With r²SCAN, we obtain for magnesium scandium selenide (MgSc2Se4) (Imma, orthorhombic) an incompressibility of 56 GPa.
Calculations on Cs2Sc6Te9 (P-62m) with r²SCAN+rVV10 yield a calculated E_gap of 0.00 eV.
With r²SCAN, we obtain for ZrLuN2 (P4/nmm, tetragonal) a heat of formation of -2.00 eV per atom.
Calculations on VMn5RhIr5Pd (I4mm) with r²SCAN yield a heat of formation of -0.45 eV per atom.
Calculations on Sc5AsS4 (Immm, orthorhombic) with r²SCAN+rVV10 yield a magnetic moment per atom of 0.00 μB/atom.
Calculations on scandium orthoaluminate perovskite (Pnma, orthorhombic) with r²SCAN+rVV10 yield an average volume per atom of 9.2 A^3/atom. When ScAlO3 (Pnma) is measured, the volume is 9.30 Å³/atom (283 K, diffraction).
Calculations on a (11-23)-oriented Al3CrZr2 surface (R-3m, rhombohedral) with r²SCAN yield an electron work function of 4.03 eV.
Calculations on Ni4HfSi2 (P42/mnm, tetragonal) with r²SCAN yield an average volume per atom of 12.3 A^3/atom.
Calculations on copper(II) metaborate (CuB2O4) (P21/c, monoclinic) with r²SCAN yield a highest magnetic moment on any atom of 0.67 Bohr magnetons, a volume magnetization μ_0M of 0.00 T and an energy by which FM order is favored over the best competing order of -38 meV per magnetic atom.
With r²SCAN, we obtain for Sr15PtTi16O48 (I4mm) an average volume per atom of 12.1 A^3/atom.
Calculations on Cr4Gd4SiO20 (C2/m, monoclinic) with r²SCAN (remark: the magnetic order is undecided) yield a magnetic moment per atom of 0.00 μB/atom.
With r²SCAN, harmonic, we obtain for SrHfN2 (P4/nmm) a lowest Γ-point optical phonon frequency (r2SCAN, negative if imaginary) of 78 cm⁻¹, a maximum Γ-point phonon frequency ω_max (r²SCAN, no non-analytic term correction) of 744 cm⁻¹, a DFT (r2SCAN) frequency of the lowest-lying period-doubling lattice mode (imaginary taken as negative) of 46 cm⁻¹, a max. imag. phonon freq. (r2SCAN, listed as negative, 0 if none) of 0 cm⁻¹, a highest phonon frequency calculated with r2SCAN of 791 cm⁻¹ and an average phonon frequency ⟨ω⟩ calculated with r2SCAN of 302 cm⁻¹.
With r²SCAN+rVV10, we obtain for Cd6Te5S (P3m1, trigonal) a shear modulus of 14 GPa and a Young's modulus of elasticity of 37 GPa.
With r²SCAN, we obtain for GaTi8Ge2As (Pmm2, orthorhombic) (nonmagnetic calculation) a calculated E_gap of 0.00 eV.
With r²SCAN, we obtain for Ti3Ge2Si (Pnma, orthorhombic) an average volume per atom of 15.5 A^3/atom.
With r²SCAN, we obtain for the point defect H_i in Mo3Ge2Si4 (I4/mmm, tetragonal) (remark: in a cell of 36 atoms) a binding energy for single-H insertion of -1.18 eV and an excess volume of the cell with one added H atom over the pristine cell of 3.5 Å³.